GGA-PBEsol run on tetragonal Pd5Cd4Si (space group #123), wavelength: 633, thickness: 10 finished: mean absorption of a small sphere in water from 700 to 1350 nm = 4.5 μm² per μm³, mean ε2 of the transitions between bands from 800 to 2500 nm = 38.0
r²SCAN run on tetragonal ThPa4Co5Sn5 (space group #82) finished: net moment = 0.00 μB per atom
r2SCAN+D3 run on cubic MgOsZnH6 (space group #216) finished: volume = 7.7 Å³ per atom
r²SCAN run on cubic YbAu2In (space group #225) finished: phonon-limited resistivity at 300 K along the best direction in r2SCAN = 17.46 μΩ cm
r²SCAN run on rhombohedral Ba2ThTiO6 (space group #148) finished: energy of formation = -3.48 eV per atom
r2SCAN+rVV10 run on AcThBiSb (space group R3m) finished: volume = 35.9 Å³ per atom
r²SCAN run on rhombohedral SrCaGaSbO6 (space group #146) finished: volume = 11.9 Å³ per atom
r2SCAN+D4 run on rhombohedral LaOI (space group #166) finished: volume = 27.4 Å³ per atom [experiment: LaOI (P4/nmm): volume 26.12 Å³/atom (diffraction)]
r²SCAN run on orthorhombic TiPN3 (space group #63) finished: density = 4.36 g/cm³, cohesive energy = 5.40 eV/atom
r2SCAN+rVV10 run on monoclinic CuBeF4 (space group #14) finished: volume = 11.2 Å³ per atom
r²SCAN run on trigonal Ca4Al4Si4H3 (space group #156) finished: volume = 18.4 Å³ per atom
r2SCAN+D4 run on orthorhombic Zn2(TeO3)Cl2 (space group #56) finished: energy of formation = -1.40 eV per atom
r²SCAN run on cubic Co2FeSi (space group #225) finished: calculated band gap = 0.00 eV
r²SCAN run on rhombohedral BaHoNi2O6 (space group #146) finished: density = 7.58 g/cm³, energy above competing phases = 211 meV/atom, states at Fermi level = 0.23 per eV per atom
r2SCAN+rVV10 run on tetragonal KF2 (space group #139) finished: net moment = 0.00 μB per atom
a fit to the RPA's screening (on r2SCAN's bands) run on tetragonal Cs2GeBr2F4 (space group #139) finished: inverse range of the screening = 1.28 Å⁻¹
r2SCAN, of the electrons alone, at long wavelengths run on α-TiNBr finished: birefringence = 1.018, refractive index = 2.791
r2SCAN+rVV10 run on ZnAu2BrCl3 (space group Ima2) finished: density = 5.91 g/cm³, energy above competing phases = 69 meV/atom, cohesive energy = 2.77 eV/atom
r2SCAN, from the Fermi surface run on Hg24Pb17Se11 (space group Cm) finished: mean plasma frequency = 3.25 eV
GGA-PBEsol run on tetragonal Y2IrIn8 (space group #123) finished: product of λ and the phonons' mean square energy = 62 meV², logarithmic mean energy of the phonons that couple = 11.1 meV
r²SCAN run on trigonal RaAcAu3Pb (space group #156), wavelength: 633, thickness: 10 finished: least plasma energy over polarisations = 1.71 eV, reflectance at 633 nm = 60 %, plasmonic quality −ε1/ε2 at 633 nm = 0.43, lightness L* = 80, redness a* = 0.00, yellowness b* = 7
r2SCAN+rVV10 with independent particles and HSE06's gap, where absorption reaches 1 per μm run on tetragonal Sr2SiP4 (space group #122) (remark: by direct transitions alone, 0.13 eV above the indirect gap) finished: photon energy at which absorption reaches 1 per μm = 1.57 eV
an optimally tuned hybrid (PBE-based, with a spin-orbit correction) run on orthorhombic SbF3 (space group #41) finished: calculated excess of the least direct gap over the band gap, by the optimally tuned hybrid = 0.42 eV
r²SCAN run on Na2NiF6 (space group P321) finished: net moment = 0.00 μB per atom